Simulation summary

| Compound | Symmetry | experiment | Functional | Remark | Volume [Å³/atom] |
|---|---|---|---|---|---|
| ordered Si₀.₅Sn₀.₅ | No. 225 | - | GFN1-xTB (tight binding) | - | 19.6 |
| quadruple perovskite CaCu₃Ru₄O₁₂ | - | volume 10.25 Å³/atom (diffraction) | vdW-DF-C09 | doubtful | 10.1 |
| Cu₂InAlO₄ | No. 44 | - | SevenNet-l3i5+D3(BJ) (machine-learned potential) | - | 11.9 |
| Mg₂TiCrO₆ | No. 123 | - | SevenNet-0 (machine-learned potential) | - | 11.1 |